Calculated properties

| formula | symmetry | system | method | remark | ionization energy [eV] | lab value |
|---|---|---|---|---|---|---|
| O5 Ta1 V1(010) slab | P21/m, monoclinic | 5.6 Å film | PBEsol | - | 6.9 | - |
| 3C-SiC | F-43m | (110) surface, 9.2 Å film, hydrogen-capped | PBE | - | 5.1 | - |
| S6 Sn2 Ti1 | C2/m, monoclinic | isolated sheet, 1 layer | PBE+D3(BJ) | - | 6.4 | - |
| Mo1 Se1 Te1 | P63mc, hexagonal | isolated sheet, 1 layer | LDA+SOC | doubtful | 4.9 | - |
| Ge1 Sb2 Se4 | - | isolated sheet | PBE | doubtful | 4.8 | - |
| theta-Al2O3(100) slab | - | 17.4 Å film | PBE | - | 6.8 | - |
| rutile SnO2(100) slab | P42/mnm, tetragonal | 7.2 Å film | HSE06@PBE | - | 9.2 | SnO2 (rutile, P42/mnm): ionisation energy = 8.5 eV |
| Bi2 Sb2 Se3 Te3 | - | neutral Te antisite on the Se site (Te_Se) (next to 3 Bi and 3 Sb) in a sheet, 20-atom cell | revTPSS | doubtful | 5.7 | - |
| TaSi3C4 | P3m1 | (11-20) surface, 6.3 Å film | r²SCAN | - | 4.7 | - |
| tetragonal HfO2(100) slab | - | 3.6 Å film | PBEsol | - | 6.2 | - |
| Hf1 O4 Zr1(110) slab | I41/a, tetragonal | 5.4 Å film | PBE | - | 5.1 | - |
| A-type Sc2O3(0001) slab | - | 11.1 Å film | PBEsol | - | 7.0 | - |
| PbSnO2 | P21/m | sheet, 2 layers | r²SCAN | - | 4.3 | - |
| Cu1 La1 O1 S1(100) slab | P4/nmm, tetragonal | 6.0 Å film | RPBE | - | 3.5 | - |
| 2H-WTe2 | P63/mmc | sheet, 1 layer | revTPSS | - | 4.8 | - |
| Ge1 N2 O1 Si1(010) slab | Cc, monoclinic | 5.7 Å film | HSE06@PBE | - | 7.2 | - |